Computed values

| Crystal | Symmetry | System | Method | Remark | Result | experiment |
|---|---|---|---|---|---|---|
| Nb₃Ga₂C (001) surface | P4₁32, no. 213 | 7.0 Å film | PBEsol | - | surface energy γ 2.7 J/m² | - |
| Nb3Au2 | - | (110) film, about 10 Å thick, with Ti for the outermost Nb | PBEsol | - | workfunction 4.4 eV | - |
| Rh6NiAl5 | Cmmm | - | HISS | - | calculated bandgap energy 0.0 eV | - |
| V₃CrSnTe₈ | R3m, no. 160 | neutral vacancy on the tellurium sublattice (next to 1 Sn and 3 V), 26-atom cell, from the pure elements | r²SCAN | - | formation energy E_f 1.6 eV | - |
| wolframite-type MgWO4 | P2/c | Mn substituting for Mg, 1 in 4 | HISS | - | calculated largest eigenvalue gap in the neighborhood of the Fermi level 4.166 eV; calculated energy of the lowest unoccupied state relative to the highest occupied state 4.166 eV; total spin magnetic moment of the cell 5 μ_B | MgWO4 (P2/c): optical gap 4.17 eV (at an unstated temperature, by ultraviolet–visible spectroscopy, on a sample made by solid-state reaction) |
| MgIn₃Sn₂ (010) surface | Cmmm, no. 65 | 7.1 Å film | r²SCAN | - | average distance from each atom to its closest neighbor 3.199 angstrom; slab thickness d between the centres of the outermost atoms 5.018 angstrom; minimum nearest-neighbour distance 3.122 angstrom | - |
| YFeB | P4/nmm, no. 129 | - | PBEsol | - | a-axis length 3.513 angstrom; c-axis lattice parameter 7.558 angstrom | - |
| FeCo₄Ni₂ (11-20) surface | R3m, no. 160 | 4.9 Å film | r²SCAN | - | electronic DOS in a window of about ±0.2 eV centered on the Fermi energy 0.805 states/eV per atom; spin polarization near E_F -61.63 %; largest single-site spin moment (m_max) 3.267 μ_B | - |
| Y₈PTe₄Se₃ | R-3m, no. 166 | - | optPBE-vdW | - | electronic DOS in a window of about ±0.4 eV centered on the Fermi energy 0.431 states/eV per atom | - |
| Pt₃Ni₃Ge₂Si₄ | Pmm2, no. 25 | arsenic substitutional on silicon (site 3 of 4), 1 in 16 | BEEF-vdW | doubtful: it includes the strain energy of another functional's geometry | substitutional energy 0.9 eV | - |
| CaGa₄O₇ | C2/c, no. 15 | zinc substitutional on gallium (site 2 of 2), 1 in 8 | OFR2 | - | total spin magnetic moment of the cell 1 μ_B; largest single-site spin moment (m_max) 0.230 μ_B | - |
| BaSc₄Al₅ | P4/mmm, no. 123 | - | BEEF-vdW | - | calculated bandgap energy 0.0 eV | - |